Calculated properties

We ran r²SCAN on K2HgF6 (#225) and found that its V/N is 17 Å3/atom.
When RbWSbO6 (#46) is calculated with HSE, the calculated smallest direct gap is 4.65 eV.
When K2NiF5 (#71) is calculated with r²SCAN+U, the highest magnetic moment on any atom is 0.90 μB, the μ_0M_s is 0.00 T and the FM stabilisation energy against the most favourable competing order is -69 meV per magnetic atom.
When Sr5Pt2Pb (#140) is calculated with r²SCAN, the calculated energy band gap is 0.0 eV.
We ran r²SCAN+U on CsCrMo2O8 (#164) and found that its calculated density is 3.74 g/cm^3 and its formation energy with respect to competing phases is -23 meV atom⁻¹.
When chalcopyrite zinc germanium nitride is calculated with HSE06, on the structure from r²SCAN+rVV10, of the electrons alone, at long wavelengths, the refractive index n (HSE06) is 2.282 and the HSE06 birefringence is 0.009. In experiments on ZnGeN2 (alloy, P63mc), the refractive index is 2.35 (film, at 632.8 nm, rutile prism coupling).
When UHTe (#129) is calculated with r²SCAN, the formation energy per atom is -0.9 eV atom⁻¹.
When Eu2Pd4Pt2B (#44) is calculated with r²SCAN, the V/N is 17 Å3/atom.